DFT results

CaCO3 (Pnma), +0.8% biaxial strain in the (001) plane; GGA-PBE (remark: doubtful); hole mass (harmonic mean over directions): 2.903 m_e
MgY2GeS6 (P-6m2), at 8 GPa; r²SCAN; density of states within about 0.2 eV of the Fermi level: 0.255 states/eV per atom
aluminum gallium nitride (AlGaN2) (P4/mmm), +1% uniaxial strain along [110]; GGA-PBEsol; static dielectric constant: 31.9
rubidium scandium ruthenium oxide (RbScRu2O6) (I-42m); SevenNet-l3i5 (machine-learned potential); formation energy: -1.47 eV per atom
titanium molybdenum nitride (TiMoN2) (P3m1); LDA (remark: doubtful: it includes the strain energy of another functional's geometry); energy relative to the P-6m2 order with 12% unlike pairs: 0.585 meV/atom
tungsten titanium oxide (WTiO4) (Cmmm), +3% uniaxial strain along [010], other dimensions held; GGA-PBE; density of states within about 0.2 eV of the Fermi level: 0.635 states/eV per atom; energy relative to the unstrained cell: 12.13 meV/atom; uniaxial stress, positive in tension: 11.42 GPa
Na-Bi compound Na3Bi2 (C2/c), +2.4% uniaxial strain along [100]; SevenNet-l3i5 (machine-learned potential); volume: 31.9 Å³ per atom
wurtzite InP (P63mc), -1.6% uniaxial strain along [1-100]; GFN1-xTB (tight binding) (remark: without LO-TO splitting); highest zone-center phonon: 340 cm⁻¹; vs experiment: unstrained InP (zincblende, F-43m): highest zone-centre phonon 308.2 cm⁻¹ (4.2 K, quoted from earlier work)
gallium aluminum nitride (Ga3Al5N8) (Pm); GGA-PBEsol; static dielectric constant: 9.3
Mn5SbO12 (C2/m), +2.4% biaxial strain in the (001) plane; PBE+D3(BJ); lattice constant a: 5.220 Å; lattice constant b: 9.042 Å; lattice constant c: 9.042 Å; density: 4.666 g/cm³; mean distance to the nearest neighbour: 1.962 Å; shortest distance from O to its first shell of neighbours: 1.952 Å
GeSnS2 (P4mm); rev-vdW-DF2 (remark: doubtful: the gap is so narrow that the bands may be inverted); electron effective mass: 0.26 electron masses
yttrium gallium aluminum nitride (YGaAlN3) (Cm), -1.5% uniaxial strain along [100]; GGA-PBE; calculated band gap: 2.39 eV